NbMoAs4 (P2/c) (2 + 2 superlattice) was studied in MACE-MPA-0 (machine-learned potential), where its incompressibility equals 144 GPa. Within TM, Cd3MgSe2S2 (R3m) (superlattice with 2/2 periodicity) is found to have an effective mass of electrons of 0.14 m₀. Within DFT (r2SCAN), Zr2PtCo3Si2Ge2 (Pm) (2 + 2 superlattice) is found to have a mean nearest-neighbour (NN) distance of silicon for a coordination number of 4 of 2.287 Å and a mean nearest-neighbour (NN) distance of germanium for a coordination number of 4 of 2.331 Å. Hg3ZnSeSTe2 (P3m1) (3 + 3 superlattice) was studied in DFT-PBEsol, where its power reflection coefficient at 589 nm equals 33.02 %, its optical constant n at 589 nm equals 3.495, its imaginary refractive index (589 nm) equals 0.816, its optical constant n at 193 nm equals 1.635 and its imaginary refractive index (193 nm) equals 2.022. Within DFT (r2SCAN), Ni4In3Sn3 (P2/m) (superlattice with 1/1 periodicity) is found to have a density of electronic states g(E) within roughly 0.4 eV on either side of the Fermi level of 0.389 states/eV per atom. Ag2AuIn (P3m1) was studied in PET-OMAD-S (machine-learned potential), where its C44 equals 34.91 GPa, its maximum phonon frequency at Γ (simulation cell) equals 166.2 1/cm, its polycrystalline Poisson's ratio ν (Hill average) equals 0.385, its polycrystalline P-wave velocity equals 3.326 km s⁻¹, its transverse acoustic velocity vT in polycrystalline form equals 1.441 km s⁻¹ and its Debye temperature derived from elastic moduli equals 184.4 K. CrRu2Zn2 (I4/mmm) was studied in MACE-MPA-0 (machine-learned potential), where its volume per atom equals 14 Å3/atom. V2CoNiSi2 (P-6m2) (superlattice with 1/1 periodicity) was studied in DFT (r2SCAN), where its calculated VBM–CBM gap equals 0.0 eV. Nb2NiPt (P2/m) (superlattice with 4/4 periodicity) was studied in PET-OMat-S (machine-learned potential), where its formation energy equals -0.4 eV per atom. Within DFT-PBEsol, Fe6AlGa (Pmmn) (superlattice with 2/2 periodicity) is found to have a formation energy of -0.2 eV per atom. Within hybrid DFT (HSE06), MgAu3 (Pmmn) (remark: doubtful: it includes the strain energy of another functional's geometry) is found to have a formation energy of -0.4 eV per atom. Within HSE12s, CaCoRuSiGe (P4mm) (superlattice with 1/1 periodicity) is found to have a calculated VBM–CBM gap of 0.0 eV. BaAg2ZnGe (Imm2) was studied in hybrid DFT (HSE06), where its calculated VBM–CBM gap equals 0.0 eV. HfZrIr3Ni3 (Pmm2) (superlattice with 1/1 periodicity) was studied in MACE-MPA-0 (machine-learned potential), where its volume per atom equals 15 Å3/atom. Within GW (G0W0@r2SCAN), SrAgBiSe3 (P21/m) is found to have a calculated VBM–CBM gap of 1.5 eV. Ti4CO2N (P4/mmm) (superlattice with 1/1 periodicity) was studied in PBEsol+DMFT, where its largest screened d-shell local moment in the paramagnetic phase equals 0.190 μ_B, its largest instantaneous d-shell magnetic moment equals 1.506 μ_B and its mass enhancement m*/m equals 1.283. Within hybrid DFT (HSE06), TaVCo2Ni2Si6 (Pm) (superlattice with 1/1 periodicity) is found to have a calculated VBM–CBM gap of 0.2 eV. Within PBEsol+DMFT, Zn3Ir3Co2 (Pmmm) (superlattice with 1/1 periodicity) is found to have a calculated VBM–CBM gap of 0.0 eV. Eu2Li2Te2HF (P21/m) (superlattice with 2/2 periodicity) was studied in DFT (r2SCAN), where its G_Hill equals 26.25 GPa, its Young's modulus (Voigt–Reuss–Hill average) equals 64.55 GPa, its largest atomic spin magnetic moment equals 6.831 μ_B, its polycrystalline Poisson's ratio ν (Hill average) equals 0.230, its polycrystalline P-wave velocity equals 3.598 km s⁻¹ and its transverse acoustic velocity vT in polycrystalline form equals 2.131 km s⁻¹. Within HSEsol, IrPtSi2 (Pmc21) (superlattice with 3/3 periodicity) is found to have a density of electronic states g(E) within roughly 0.4 eV on either side of the Fermi level of 0.159 states/eV per atom. Within DFT (r2SCAN), Al2Ga2N2PAs (Cm) (superlattice with 2/2 periodicity) is found to have a power reflection coefficient at 589 nm of 23.37 %, an optical constant n at 589 nm of 2.853, an imaginary refractive index (589 nm) of 0.215, an optical constant n at 193 nm of 2.421 and an imaginary refractive index (193 nm) of 2.374. Within DFT-PBEsol, GdScCu4 (Pmma) (1 + 1 superlattice) is found to have a mean nearest-neighbour (NN) distance of scandium for a coordination number of 16 of 3.033 Å. When ZnSnSb2 (I-42d) is measured, the band gap is 0.4 eV (chalcopyrite, 298 K). Within GW (G0W0@r2SCAN), ZnSnSb2 (I-42d) is found to have a calculated VBM–CBM gap of 0.5 eV. Within MACE-MPA-0 (machine-learned potential), MoWIr2Co4 (Cm) (2 + 2 superlattice) is found to have a G_Hill of 146.7 GPa, a Young's modulus (Voigt–Reuss–Hill average) of 375.9 GPa, a polycrystalline Poisson's ratio ν (Hill average) of 0.281, a polycrystalline P-wave velocity of 5.740 km s⁻¹, a transverse acoustic velocity vT in polycrystalline form of 3.170 km s⁻¹ and a Debye temperature derived from elastic moduli of 449.6 K. Nb6AlSb (F4132) (superlattice with 2/2 periodicity) was studied in DFT (r2SCAN), where its formation energy equals -0.3 eV per atom. Measurements on CoIn2 (Fddd) find a volume of 18.46 Å³/atom (diffraction). Within MACE-MPA-0 (machine-learned potential), CoIn2 (I4/mcm) is found to have a volume per atom of 19 Å3/atom. Within DFT (r2SCAN), ZrNbVMn (Pmma) (2 + 2 superlattice) is found to have a mean nearest-neighbour (NN) distance of vanadium for a coordination number of 13 of 2.819 Å. Zn2Cd2SeTe3 (R3m) (superlattice with 2/2 periodicity) was studied in MACE-MPA-0 (machine-learned potential), where its C44 equals 13.78 GPa, its maximum phonon frequency at Γ (simulation cell) equals 196.3 1/cm, its polycrystalline Poisson's ratio ν (Hill average) equals 0.323, its polycrystalline P-wave velocity equals 3.395 km s⁻¹, its transverse acoustic velocity vT in polycrystalline form equals 1.735 km s⁻¹ and its Debye temperature derived from elastic moduli equals 183.2 K. Pd4Ag2ZnHg (P4/mmm) (superlattice with 1/1 periodicity) was studied in DFT (r2SCAN), where its crystal density equals 11.80 g/cm^3, its average nearest-neighbour interatomic distance equals 2.740 Å, its lattice parameter a equals 4.263 Å, its mean nearest-neighbour (NN) distance of zinc for a coordination number of 8 equals 2.717 Å and its mean nearest-neighbour (NN) distance of mercury for a coordination number of 8 equals 2.717 Å. Within DFT-PBEsol, YLuNi4Sb2 (P-6m2) (superlattice with 1/1 periodicity) is found to have a volume per atom of 17 Å3/atom. TaNbWAl (P4/mmm) (superlattice with 4/4 periodicity) was studied in DFT (r2SCAN), where its volume per atom equals 17 Å3/atom. Zr2TeSe (Pmc21) (superlattice with 1/1 periodicity) was studied in DFT (r2SCAN), where its formation energy equals -1.2 eV per atom.